Simulation summary

Calculations on the hafnium zirconium oxide Hf3ZrO8 (P-4m2, no. 115) ((001) biaxial strain, ε∥ = +2.4%, ε⊥ = 0) with GW (G₀W₀@PBE) yield a calculated minimum direct energy gap of 5.629 eV.

Calculations on Cs2CdSnBr5Cl (Amm2, no. 38) (at 4 GPa) with HSE06@PBE yield a calculated minimum direct energy gap of 1.643 eV.

With HSE06@PBE, we obtain for Pb2SSe (Amm2, no. 38) a calculated minimum direct energy gap of 1.330 eV. In experiments on PbS0.5Se0.5 (alloy, Fm-3m), the band gap is 0.33 eV (300 K).

Calculations on β-SbO2 (C2/c) (+0.8% uniaxial strain along [001]) with HSE06@PBE yield a calculated minimum direct energy gap of 3.349 eV. In experiments on unstrained SbO2 (Pna21), the band gap is 3.26 eV (powder, UV-vis absorption at room temperature).

Calculations on MgHgSeTe (P3m1, no. 156) with HSE06 yield a calculated minimum direct energy gap of 0.734 eV.

Calculations on the tantalum niobium vanadium oxide TaNb2VO10 (Pm, no. 6) (-1.5% uniaxial strain parallel to [100]) with LAK yield a calculated minimum direct energy gap of 2.091 eV.

With GFN1-xTB (tight binding), we obtain for 3C-SiC (+1.5% biaxial strain parallel to (110)) a calculated minimum direct energy gap of 3.679 eV. Experiment gives unstrained SiC (3C, F-43m) a smallest direct gap of 6.0 eV (298 K).

With TPSS, we obtain for ZrSiC2 (Cm, no. 8) a calculated minimum direct energy gap of 0.439 eV.

Calculations on the scandium indium nitride ScInN2 (P3m1, no. 156) with PBEsol yield a calculated minimum direct energy gap of 1.451 eV.

Calculations on cinnabar HgTe (P3121) with HSE06 yield a calculated minimum direct energy gap of 0.951 eV. Experiment gives HgTe (F-43m) a band gap of 0 eV (a semimetal, at an unstated temperature).

With B3PW91, we obtain for SnSi3CGe3 (Cm, no. 8) (+3% biaxial strain parallel to (001)) a calculated minimum direct energy gap of 0.954 eV.

With HSE06@PBE, we obtain for the cesium tantalum niobium oxide Cs2TaNbO6 (Pmm2, no. 25) (-1.2% biaxial strain parallel to (001)) a calculated minimum direct energy gap of 4.204 eV.

Calculations on ferroelectric LiNbO3 (R3c, no. 161) with AM05 yield a calculated minimum direct energy gap of 3.529 eV. Experimentally, LiNbO3 (R3c) has a smallest direct gap of 4.12 eV (optical absorption).

With GFN1-xTB (tight binding), we obtain for hexagonal BN (+3% [11-20] uniaxial strain, lateral dimensions fixed) a calculated minimum direct energy gap of 3.233 eV. In experiments on BN (hexagonal (layered), P63/mmc), the smallest direct gap is 6.42 eV (film, 300 K, photocurrent excitation spectroscopy).

Calculations on C40 CrSi2 (at 1.5 GPa) with GW (G₀W₀@PBE) yield a calculated minimum direct energy gap of 0.659 eV. Experimentally, CrSi2 (P6222) at ambient pressure has a smallest direct gap of 0.67 eV (optical absorption).

Calculations on the indium gallium zinc oxide InGaZnO4 (Imma, no. 74) with LDA yield a calculated minimum direct energy gap of 1.580 eV. When InGaZnO4 (R-3m) is measured, the band gap is 3.5 eV (single crystal).

Calculations on Cs2Nb2I3Br3 (Amm2, no. 38) (-1% biaxial strain parallel to (001)) with r2SCAN yield a calculated minimum direct energy gap of 1.081 eV.

With PBEsol, we obtain for KInP2S7 (C2, no. 5) (+1.5% biaxial strain parallel to (010)) a calculated minimum direct energy gap of 2.077 eV.

With r2SCAN, we obtain for a sheet of WMoSe4 a calculated minimum direct energy gap of 1.666 eV.

Calculations on the calcium lead tin oxide CaPbSn2O6 (Pmm2, no. 25) with r2SCAN yield a calculated minimum direct energy gap of 3.072 eV.

Calculations on SnSiO4 (P2) (-1% biaxial strain in the (001) plane) with HSE03 yield a calculated minimum direct energy gap of 4.253 eV.

With HSE06@PBE, we obtain for YAl7N8 (P4/mmm) a calculated minimum direct energy gap of 1.675 eV.

With HSEsol, we obtain for orthorhombic BaTiO3 (+1.2% biaxial strain parallel to (001)) a calculated minimum direct energy gap of 3.789 eV. Measurements on unstrained BaTiO3 (tetragonal, P4mm) find a smallest direct gap of 3.13 eV (single crystal, 298 K, from k^2 extrapolation, optical absorption edge).

Calculations on SrC2N2S2 (C2/c, no. 15) (-2.4% uniaxial strain parallel to [010]) with LAK yield a calculated minimum direct energy gap of 4.274 eV.

Calculations on baddeleyite-type HfO2 (-1% biaxial strain parallel to (100)) with LDA (VWN) yield a calculated minimum direct energy gap of 3.866 eV. Measurements on unstrained HfO2 (monoclinic, P21/c) find a smallest direct gap of 5.61 eV (powder, 300 K, diffuse reflectance).

Calculations on GeSiO4 (Pmma, no. 51) with PBE+D3 yield a calculated minimum direct energy gap of 4.114 eV.

Calculations on NaCl-type RbI with GW (G₀W₀@LDA) yield a calculated minimum direct energy gap of 5.868 eV. In experiments on RbI (Fm-3m), the band gap is 6.3 eV (NaCl structure).

With HSE06@PBE, we obtain for SrPbAsI (Pmm2, no. 25) a calculated minimum direct energy gap of 1.637 eV.

Calculations on a nanosheet of tungsten molybdenum sulfide WMoS4 (biaxially strained in plane by +2%) with LDA yield a calculated minimum direct energy gap of 1.656 eV.

Calculations on a nanosheet of tin bromide SnBr2 with revPBE yield a calculated minimum direct energy gap of 2.757 eV.

Calculations on Cd2SeTe (R3m, no. 160) (constrained to the Hg2SeTe lattice) with PBE (remark: doubtful: the gap is so narrow that the bands may be crossed or inverted) yield a calculated minimum direct energy gap of 0.134 eV.

Calculations on the magnesium zinc telluride MgZnTe2 (R3m, no. 160) (at 0.5 GPa) with PBEsol yield a calculated minimum direct energy gap of 1.349 eV.